Computed values

CsLi2LaI6 (R-3, #148) was studied in r²SCAN+rVV10, where its atomic volume equals 46.1 Å³/atom.
Within r²SCAN, NaErS2 (R-3m, #166) is found to have an atomic volume of 22.1 Å³/atom. When NaErS2 (R-3m) is measured, the volume is 22.11 Å³/atom (293 K, diffraction).
Within r²SCAN+U, CaCrP2O7 (P21/c, #14) is found to have an atomic volume of 12.0 Å³/atom. Measurements on CaCrP2O7 (P-1) find a volume of 11.85 Å³/atom (diffraction).
Ba2Pt2In (Immm, #71) was studied in r²SCAN, where its atomic volume equals 27.8 Å³/atom.
ScNi12B6 (R-3m, #166) was studied in r²SCAN, where its atomic volume equals 9.7 Å³/atom.
Tl3CeY3Se8 (R-3m, #166) was studied in r²SCAN+rVV10, where its atomic volume equals 30.4 Å³/atom.
Within r²SCAN, RaLaEuZnO5 (Fmmm, #69) is found to have an atomic volume of 15.1 Å³/atom.
Within r²SCAN+U, V3O2F5 (Immm, #71) is found to have an atomic volume of 15.7 Å³/atom.
Ag3MgCl8 (C2/m, #12) was studied in r²SCAN+rVV10, where its atomic volume equals 23.3 Å³/atom.
Sc2NpO6 (P42/mnm) was studied in r²SCAN+U, where its atomic volume equals 12.8 Å³/atom.
NaClF4 (I-4m2, #119) was studied in r²SCAN, where its atomic volume equals 14.9 Å³/atom.
MnPdRh2S8 (P2/m, #10) was studied in r²SCAN, where its atomic volume equals 17.1 Å³/atom.
Within r²SCAN, MoNiRu (P21/m, #11) is found to have an atomic volume of 13.2 Å³/atom.
Within r²SCAN, Eu3Ni6Si2 (Im-3m, #229) is found to have an atomic volume of 15.7 Å³/atom.
Tb2Fe17N3 (R-3m, #166) was studied in r²SCAN, where its atomic volume equals 12.5 Å³/atom.
Within r²SCAN+U, Ce2Br2Cl3 (C2/m, #12) is found to have an atomic volume of 27.3 Å³/atom.
Within r²SCAN, Pd2CuZn5 (I4/mmm) is found to have an atomic volume of 13.6 Å³/atom.
LiFe2P3O10 (P21/m, #11) was studied in r²SCAN+U, where its atomic volume equals 11.1 Å³/atom.
ZnCr2O(PO4)2 (Pnma, #62) was studied in r²SCAN+U, where its atomic volume equals 11.1 Å³/atom.
Within r²SCAN+rVV10, Rb3YBi2S6 (C2/m, #12) is found to have an atomic volume of 27.9 Å³/atom.
HfCr2Ga4 (I4/mmm) was studied in r²SCAN, where its atomic volume equals 15.6 Å³/atom.
Within r²SCAN, Y2SbO2 (I4/mmm, #139) is found to have an atomic volume of 19.6 Å³/atom.
C2H6Cd (P21/c, #14) was studied in r²SCAN+rVV10, where its atomic volume equals 9.9 Å³/atom. Experimentally, C2H6Cd (P21/c) has a volume of 11.16 Å³/atom (150 K, diffraction).
Within r²SCAN, HfNb3Cr8 (P3m1) is found to have an atomic volume of 14.0 Å³/atom.
Sc10Ge3Sb3 (P-62m, #189) was studied in r²SCAN, where its atomic volume equals 21.5 Å³/atom.
Na2CuCoF6 (P21/c, #14) was studied in r²SCAN+U, where its atomic volume equals 11.6 Å³/atom.
Within r²SCAN, CaSi (P212121, #19) is found to have an atomic volume of 23.6 Å³/atom. When CaSi (Cmcm) is measured, the volume is 24.22 Å³/atom (diffraction).
Pd8Sn2Se (C2/m) was studied in r²SCAN, where its atomic volume equals 16.5 Å³/atom.
BaPb2S3 (Immm, #71) was studied in r²SCAN+rVV10, where its atomic volume equals 28.3 Å³/atom.
Ba3Mg4Au4 (Immm, #71) was studied in r²SCAN, where its atomic volume equals 27.2 Å³/atom.
La4Ir2Pd (C2/m, #12) was studied in r²SCAN, where its atomic volume equals 29.5 Å³/atom.
CrMnFeSb (F-43m, #216) was studied in r²SCAN, where its atomic volume equals 14.7 Å³/atom.